Simulation summary

At the SevenNet-l3i5 (machine-learned potential) level, YLuTa2O8 (space group P2) shows a lowest zone-center optical phonon frequency (negative if imaginary) of 70.00 cm-1. At the GFN1-xTB (tight binding) level, W4SSe6Te (space group Cm, monoclinic) (-1.5% (100) biaxial strain) shows a calculated energy band gap of 1.03 eV. According to DFT-r2SCAN, Ni3Cu3Al2 (space group P-4m2) has a density of states within about 0.2 eV of the Fermi energy of 0.313 states/eV per atom. According to SCAN, WMo3 (space group P2/m, monoclinic) has a density of states within about 0.2 eV of the Fermi energy of 0.509 states/eV per atom and a Fermi velocity averaged over the Fermi surface of 7.797 10⁵ m/s. According to MACE-MPA-0 (machine-learned potential), Bi2InGaO6 (space group P-6m2, hexagonal) (remark: without LO-TO splitting) has a highest Γ-point phonon frequency of 594 cm-1. At the r2SCAN+D3(BJ) level, indium(III) antimonide-IV (space group Cmcm, orthorhombic) (remark: doubtful: it includes the strain energy of another functional's geometry) shows an E_form of -0.06 eV/atom. Experiment gives InSb (F-43m) a formation enthalpy of -7.44 kcal/mol (298 K). According to PET-MAD-S 1.6 (machine-learned potential), BaSrCl4 (space group P4/mmm, tetragonal) has an arithmetic mean of the Voigt and Reuss shear moduli of 13.51 GPa, a Hill-averaged Young's modulus of 35.97 GPa, an elastic stiffness c11 of 52.90 GPa, an elastic stiffness c12 of 31.24 GPa, an elastic stiffness c13 of 21.42 GPa and an elastic stiffness c33 of 65.00 GPa. According to rigid-ion Morse (force field), zinc metatitanate (ZnTiO3) (space group Pna2_1, orthorhombic) (remark: doubtful; without LO-TO splitting) has a highest Γ-point phonon frequency of 815 cm-1. According to TPSS, SrTi3O6 (space group R32) has a V/N of 11.4 Å³/atom. According to SevenNet-l3i5 (machine-learned potential), YGe2NbO8 (space group I-4, tetragonal) (remark: without LO-TO splitting) has a highest Γ-point phonon frequency of 743 cm-1. At the DFT-r2SCAN level, TaWSi4 (space group Cmmm) (-0.75% uniaxial strain along [001]) (remark: without LO-TO splitting) shows a highest Γ-point phonon frequency of 407 cm-1. According to DFT-PBEsol, Mg3ZnSe4 (space group Pm-3m, cubic) has a D_calc of 4.767 g cm⁻³, an average nearest-neighbour interatomic distance of 2.704 Å, a cell length a of 5.408 Å and an average nearest-neighbor distance at the 6-coordinate Se site of 2.704 Å. At the DFT-PBEsol level, In2GeSiO7 (space group Cm) (+3% biaxial strain in the (001) plane) (remark: doubtful) shows a hole effective mass (harmonic mean over directions) of 7.173 m_e. At the MACE-MPA-0 (machine-learned potential) level, HfZrSnGeO8 (space group I-4, tetragonal) shows a V/N of 11.3 Å³/atom. At the DFT-PBEsol level, rhodium disulphide (RhS2) (space group Pa-3, cubic) shows a V/N of 15.1 Å³/atom. Measurements on RhS2 (Pa-3) find a volume of 14.52 Å³/atom (diffraction). According to DFT-PBEsol, a sheet of ZrSSe (remark: doubtful) has an electron affinity χ of 5.18 eV. At the DFT-PBEsol level, BaSrHf2O6 (space group P4/mmm, tetragonal) (-3% (110) biaxial strain) shows a cell length a of 4.107 Å, a c lattice constant of 8.002 Å, a D_calc of 8.350 g cm⁻³, an average nearest-neighbour interatomic distance of 2.183 Å, a minimum distance from Ba to its nearest neighbors of 2.829 Å and a first-shell Ba bond distance (max.) of 2.978 Å. At the DFT (LDA) level, orthorhombic tridymite (silicon dioxide) (space group C222_1, orthorhombic) (-4.5% uniaxial deformation along [010]) shows a calculated direct band gap of 5.705 eV. In experiments on unstrained SiO2 (P42/mnm), the optical gap is 8.75 eV (single crystal, 290 K, optical absorption threshold). At the PBE+D3(BJ) level, AlB7P8 (space group P-6m2, hexagonal) shows a V/N of 16.1 Å³/atom. According to DFT-PBEsol, SrAl2Si2 (space group P-3m1, trigonal) (+1% uniaxial deformation along [0001]) has a V/N of 22.3 Å³/atom. At the rVV10 level, MoSiC2 (space group P6_3mc, hexagonal) shows a density of states within about 0.2 eV of the Fermi energy of 0.442 states/eV per atom. At the r2SCAN+D3(BJ) level, Ta2W2Se7Te (space group P1, triclinic) (+1.6% uniaxial deformation along [001]) (remark: doubtful) shows a density of states within about 0.4 eV of the Fermi energy of 0.451 states/eV per atom. At the DFT-PBEsol level, AuCuSn2 (space group P-3m1, trigonal) shows a density of states within about 0.4 eV of the Fermi energy of 0.327 states/eV per atom. At the PW91+U level, cubic barium titanium oxide (space group Pm-3m, cubic) (+1% uniaxial deformation along [110]) shows a hole effective mass (harmonic mean over directions) of 1.152 m_e, an E_strained − E_unstrained of 0.942 meV per atom and an applied uniaxial stress (σ > 0 for tension) of 2.627 GPa. According to MEAM (force field), MnFe2 (space group Fmmm, orthorhombic) (-3% (001) biaxial strain) has an E_strained − E_unstrained of 23.74 meV per atom and an average in-plane normal stress (+ tensile, − compressive) of -11.32 GPa. According to DFT-HSE06, lithium indate (LiInO2) (space group P4_12_12, tetragonal) has a calculated energy band gap of 3.27 eV. Experimentally, LiInO2 (I41/amd) has an optical gap of 4.0 eV (from a Tauc plot, at an unstated temperature, by diffuse reflectance, on a powder). According to DFT-r2SCAN, InSc3O6 (space group Pm, monoclinic) has an electron effective mass of 0.53 m_e. At the SevenNet-0 (machine-learned potential) level, Pb2ZrSnO6 (space group P4/mmm, tetragonal) shows an elastic stiffness c44 of 61.42 GPa. According to rev-vdW-DF2, TaNbC2 (space group P-6m2, hexagonal) (P-6m2 ordered phase, 62% dissimilar pairs) (remark: doubtful: it includes the strain energy of another functional's geometry) has an energy relative to the P-6m2 ordering with 25% unlike pairs of 0.279 meV per atom. According to PBE0@PBE, NaAgNb2O6 (space group R3, rhombohedral) has a calculated direct band gap of 4.961 eV. At the DFT-r2SCAN level, Ge3Si5 (space group Amm2, orthorhombic) (+4.5% (001) biaxial strain) shows a V/N of 22.2 Å³/atom. According to PW91, AlB3P4 (space group P-43m, cubic) (under uniaxial strain of +4.5% in the [111] direction, other dimensions fixed) has a hole effective mass (harmonic mean over directions) of 0.312 m_e.